rutile TiO2 | DFT (PBE) | V/N: 10.7 Å^3/atom; vs experimental value: volume 10.39 Å³/atom (300 K, diffraction)
bixbyite In2O3 | PBEsol+D3(BJ) (remark: doubtful: it includes the strain energy of another functional's geometry) | formation energy: -1.74 eV/atom; vs experimental value: formation enthalpy -930.9 kJ/mol (298 K)
delafossite CoPdO2(11-20) surface, 8.6 Å thick | DFT (PBE) | D(E) averaged from about 0.2 eV below to about 0.2 eV above E_F: 0.536 states/eV per atom
RbKBr2 (P4/mmm) | SevenNet-l3i5 (machine-learned potential) | V/N: 35.1 Å^3/atom
NaSc3HgAs4 (P-43m) | PET-OMat-S (machine-learned potential) | formation energy: -0.52 eV/atom
stishovite (SiO2), (001) face, 4.0 Å thick | DFT (PBE) | ionization energy: 6.91 eV; vs experimental value: SiO2 (amorphous): ionisation energy 9.4 eV
Al4In4P4Sb3As (R3m) | DFT (PBE) | single-crystal elastic constant C33: 109.0 GPa | single-crystal elastic constant C44: 26.36 GPa | largest normal-mode wavenumber at the simulation cell's Brillouin-zone center: 405.4 cm^-1
SnSiC2 (P3m1), neutral C vacancy (site 1 of 6), 36-atom simulation cell, with respect to the elemental phases | DFT (PBEsol) | formation energy E_f: 2.82 eV
perovskite TiCaO3 (Pnma) | HSE06 hybrid DFT | calculated lowest direct band-gap energy E_dir: 3.858 eV; vs experimental value: smallest direct gap 3.5 eV (orthorhombic perovskite, Gamma-Gamma, approximate)
FeB, (001) film, ~7 Å thick, outermost B replaced by Al | DFT (PBEsol) | E_vac − E_F: 4.03 eV
AcN (P63mc), O atom occupying a N lattice site, 1 in every 24 substituted | DFT (PBEsol) (remark: doubtful) | D(E) averaged from about 0.4 eV below to about 0.4 eV above E_F: 0.052 states/eV per atom
MoW3Si8(010) surface (Immm), 7.9 Å thick | r2SCAN meta-GGA | D(E) averaged from about 0.2 eV below to about 0.2 eV above E_F: 0.426 states/eV per atom
ilmenite-type MnSnO3 (R-3), neutral Mn vacancy, 40-atom cell | DFT (PBE) | total magnetization of the cell: 3 μ_B | largest on-site spin moment: 4.024 μ_B
tetragonal LaC2 (I4/mmm), (110) surface, 16.8 Å film | DFT-LDA | E_vac − E_F: 2.77 eV
wurtzite GaN (P63mc), P atom occupying a N lattice site, 1 in every 18 substituted | SevenNet-l3i5 (machine-learned potential) | substitutional energy: 2.62 eV
Al2In3As5 (R3m) | r2SCAN+rVV10 | calculated max. energy gap near E_F: 0.697 eV | calculated occupied-unoccupied gap: 0.697 eV
BiSb3TeSe5, sheet | PET-OMAD-S (machine-learned potential) | formation energy: -0.23 eV/atom
Al2GaInN4 (Pm) | DFT (PBE) | lattice constant a: 5.266 Å | unit-cell edge length b: 3.246 Å | lattice constant c: 5.684 Å | β (conventional cell): 90.18 deg
ScSe, (110) film, around 12 Å in thickness | DFT (PBEsol) | D(E) averaged from about 0.2 eV below to about 0.2 eV above E_F: 0.574 states/eV per atom
Si5Ge4Sn (Imm2), C atom occupying a Ge lattice site (next to 4 Ge), 1 in every 20 substituted | PBE0@PBE | calculated max. energy gap near E_F: 1.164 eV | calculated occupied-unoccupied gap: 1.164 eV
orthorhombic NiGe (Pnma), (100) surface, 10.6 Å film | DFT-LDA | surface energy per unit area: 2.26 J/m^2
Al3Ni(010) surface (P21/m), 7.2 Å thick | DFT (PBEsol) | average nearest-neighbour interatomic distance: 2.446 Å | extent of the slab's atomic coordinates along the surface normal: 5.865 Å | separation of the closest pair of atoms: 2.339 Å
Al2InScN4 (Pm) | MACE-MPA-0+D3(BJ) (machine-learned potential) | V/N: 12.4 Å^3/atom
pyrite-type CdS2 (Pa-3), Sb substituting for S, 1 in 16 | SCAN | calculated max. energy gap near E_F: 1.022 eV | calculated occupied-unoccupied gap: 0.000 eV
Cd3HgZnTe5 (R3m) | DFT (PBE) (remark: without LO-TO splitting) | ω_max(Γ): 171 cm^-1
AlScO3 (R3c) | DFT (PBEsol) | compression modulus: 191 GPa; vs experimental value: AlScO3 (orthorhombic perovskite, Pnma): bulk modulus 218 GPa (298 K)
SnCdTe3 (R3m) | PET-OMat-S (machine-learned potential) | compression modulus: 42 GPa
Ir3PtGe2Si2 (Pm) | SCAN | D(E) averaged from about 0.4 eV below to about 0.4 eV above E_F: 0.270 states/eV per atom
HfMoP2 (Imm2), (010) surface, 6.8 Å film | DFT (PBE) | average nearest-neighbour interatomic distance: 2.503 Å | extent of the slab's atomic coordinates along the surface normal: 5.593 Å | separation of the closest pair of atoms: 2.392 Å
WVCN(11-20) surface (R3m), 7.6 Å thick | DFT (PBEsol) | E_vac − E_F: 4.38 eV
AgCuAl2 (P4mm) | rSCAN | D(E) averaged from about 0.4 eV below to about 0.4 eV above E_F: 0.344 states/eV per atom
Bi2In2Ni3(001) surface (C2/m), 5.1 Å thick | DFT (PBEsol) | surface energy per unit area: 0.82 J/m^2